Task: estimate the DFT-r2SCAN result for gallium aluminum phosphide (Ga2AlP3) (I-4m2).
Answer: volume 20.3 Å³ per atom

Q: What does vdW-DF3-opt1 give for ordered Sn0.25Si0.375Ge0.375 (Cm)?
A: The volume is 24.3 Å³ per atom.

Q: What does PET-OMat-S (machine-learned potential) give for the Ni-Cu-Al compound NiCuAl (Cmcm) (+2.4% biaxial strain in the (010) plane)?
A: The volume is 12.3 Å³ per atom.

Task: estimate the MACE-MPA-0 (machine-learned potential) result for NbSi2 (Cmcm) (remark: without LO-TO splitting).
Answer: top optical phonon 359 cm⁻¹

Task: estimate the PET-OMat-S (machine-learned potential) result for CuAu-I-type NiMn (remark: without LO-TO splitting).
Answer: top optical phonon 243 cm⁻¹

When Ga2O3 (C2/m) is measured, the highest zone-centre phonon is 767 cm⁻¹ (at room temperature, by Raman scattering, on a single crystal).
Q: What does DFT-PBEsol give for gallium oxide (Ga2O3) (R-3) (remark: without LO-TO splitting)?
A: The top optical phonon is 663 cm⁻¹.

Q: What does MACE-MPA-0 (machine-learned potential) give for beryllium mercury tin arsenide (BeHgSn2As4) (I-42m)?
A: The lowest optical phonon at the zone centre (negative if imaginary) is 33.42 cm⁻¹.

Task: estimate the mBEEF result for scandium silver telluride (ScAgTe2) (R3m).
Answer: energy of formation -0.94 eV per atom

Q: What does DFT-HSE06 give for potassium calcium antimonide (KCaSb) (P4/nmm)?
A: The theoretical band gap is 2.13 eV.

Task: estimate the DFT-r2SCAN result for Ga2AlAs3 (P3m1) (+3.6% biaxial strain in the (0001) plane) (remark: without LO-TO splitting).
Answer: top optical phonon 370 cm⁻¹

Task: estimate the DFT-PBEsol result for the Sr-Gd-Au-Ga compound SrGdAu2Ga2 (P-3m1).
Answer: energy of formation -0.76 eV per atom

Q: What does PET-MAD-S 1.6 (machine-learned potential) give for titanium molybdenum zirconium nitride (Ti2MoZr6N3) (C2/m) (-3% uniaxial strain along [010])?
A: The lowest optical phonon at the zone centre (negative if imaginary) is 83.63 cm⁻¹.